DFT results

Crystal  Space group  Case  Theory  Remark  Result  measured
GdPd2P2  #139  -  r2SCAN meta-GGA  -  lowest optical phonon at the zone centre (negative if imaginary) 56.84 cm⁻¹  -
In2AlP2As  #8  -2% uniaxial deformation along [010]  DFT (PBEsol)  doubtful  static permittivity 13.7  -
HfZr4TiN6  Cm  -3.6% biaxial strain in the (100) plane  r2SCAN meta-GGA  -  volume 11.1 Å³/atom  -
TaP  P-6m2  on the lattice of MoP  DFT-LDA  -  density of states within about 0.2 eV of the Fermi level 0.155 states/eV per atom; mean Fermi velocity 4.726 10⁵ m/s  -
1T-CrSe2  -  +2% uniaxial deformation along [11-20]  rVV10  -  lattice constant a 3.561 Å; lattice constant c 5.678 Å; density 5.526 g/cm³; mean distance to the nearest neighbour 2.510 Å; shortest distance from Se to its first shell of neighbours 2.510 Å; longest distance from Se to its first shell of neighbours 2.524 Å  unstrained CrSe2 (octahedral coordination, P-3m1): a = 3.399, c = 5.915 Å
Ti2HfO5  #8  -1.2% (001) biaxial strain  DFT (PBEsol)  -  lattice constant a 9.692 Å; lattice constant b 3.905 Å; lattice constant c 9.641 Å; density 6.453 g/cm³; mean distance to the nearest neighbour 1.955 Å; shortest distance from O to its first shell of neighbours 1.839 Å  -
Mo2SeS3  -  sheet, -0.8% biaxial strain in its plane  GFN1-xTB (tight binding)  -  energy relative to the unstrained cell 1.323 meV/atom; mean in-plane stress, positive in tension -0.858 N/m  -
MgGd2Ge2  #127  +1.5% uniaxial deformation along [001]  DFT (PBE)  -  net moment 2.83 μB/atom  -
zuktamrurite (FeP2)  -  +4.5% (001) biaxial strain  GW (G0W0@PBE)  -  calculated band gap 0.26 eV  unstrained FeP2 (Pnnm): band gap 0.37 eV
VTa2NbO8  #35  -  DFT-LDA  -  density of states within about 0.4 eV of the Fermi level 0.460 states/eV per atom; spin polarisation near the Fermi level 23.18 %; largest spin moment on one atom 1.944 μB  -
chalcopyrite BeSiN2  I-42d  +2.4% uniaxial strain along [001]  DFT (PBE)  -  energy relative to the unstrained cell 4.706 meV/atom; uniaxial stress, positive in tension 7.688 GPa  -
WMoTe4  #9  -  PBE0@PBE  -  calculated smallest direct gap 1.940 eV  -
wurtzite ZnSe  -  -  GW (G0W0@PBE)  -  calculated smallest direct gap 2.360 eV  band gap 2.8 eV (wurtzite, 0 K, direct)
NbN  I41md  -  PET-OMAD-S (machine-learned potential)  -  volume 10.7 Å³/atom  NbN (Fm-3m): volume 10.50 Å³/atom (diffraction)
Mn6RuPtN2  #123  -  r2SCAN meta-GGA  -  density of states within about 0.2 eV of the Fermi level 0.681 states/eV per atom; spin polarisation near the Fermi level 28.24 %; largest spin moment on one atom 3.404 μB  -
hexagonal close-packed Zr  -  -1% uniaxial deformation along [11-20]  EAM (force field)  -  volume 23.3 Å³/atom  unstrained Zr (P63/mmc): volume 23.28 Å³/atom (diffraction)